First-principles data

compound, symmetry, case, measured, theory, remark, total magnetic moment per atom [μB per atom]
cubic ErNiSb, F-43m, keeping the ErNiBi lattice, -, hybrid DFT (HSE06), -, 1.00
γ′-trinickel aluminide, Pm-3m, -, net moment = 0.0563 μB/atom (at a low temperature), DFT (r2SCAN), -, 0.22
RhMnNi2Se8, C2/m, -, -, DFT (PBEsol), not the ground state, 0.23
monoclinic Rh4Ni3, Cm, under an applied pressure of 2.5 GPa, -, DFT (r2SCAN), -, 0.61
cubic ZrNi4Sb, F-43m, (001)-plane biaxial strain: +2.4%, -, DFT (PBEsol), -, 0.15
SnVS4, P-3m1, -, -, DFT (LDA), -, 0.16
tetragonal MnPd8, I4/mmm, -, -, DFT (r2SCAN), doubtful: two programs disagree under PBEsol, 0.77
NbRuO4, Cmmm, on the lattice of NbGeO4, -, LAK, -, 0.21
Fe14AlPb, Cmmm, -, -, HSE12, -, 2.46
ZrAl3-type MnPd3, -, "-4.5% biaxial strain in (001), no Poisson relaxation", -, DFT (PBEsol), -, 1.07
tetragonal BaFeO2H, P4/mmm, -, -, DFT (LDA), -, 0.55
Fe4AuGeC2, P-6m2, -, -, DFT (r2SCAN), -, 0.77
rhombohedral CoPd5, R32, -, -, DFT (LDA), -, 0.62
NiCu, P3m1, at 8 GPa, -, DFT (LDA), -, 0.17
monoclinic FeCo2Rh, C2/m, -, -, DFT (PBEsol), -, 1.62
cubic MgMoF6, Fm-3m, -, -, DFT (PBEsol), -, 0.25
InCrBF6, P1, spins parallel, -, hybrid DFT (HSE06), -, 0.44
rhombohedral chromium(III) telluride, R-3, -, Cr2Te3 (P-31c): net moment = 0.8 μB/atom (from magnetisation measurements), hybrid DFT (HSE06), -, 1.21
Co4Pt5Cu, P4/mmm, "+3% biaxial strain in the (001) plane, other dimensions held", -, DFT (LDA), -, 0.94
tetragonal La2Ni4CoSi3, P-4m2, -, -, DFT (PBEsol), -, 0.21
Co3Ni, P-6m2, -, -, r2SCAN-L, -, 1.43
rhombohedral manganese silicon nitride, R-3m, keeping the MnCN2 lattice, -, DFT (r2SCAN), -, 0.00
orthorhombic MnPbSb2O8, Cmmm, keeping the MnSnSb2O8 lattice, -, r2SCAN+rVV10, -, 0.40
Ba2CoB2O6, R-3m, -, -, r2SCAN+SOC, -, 0.27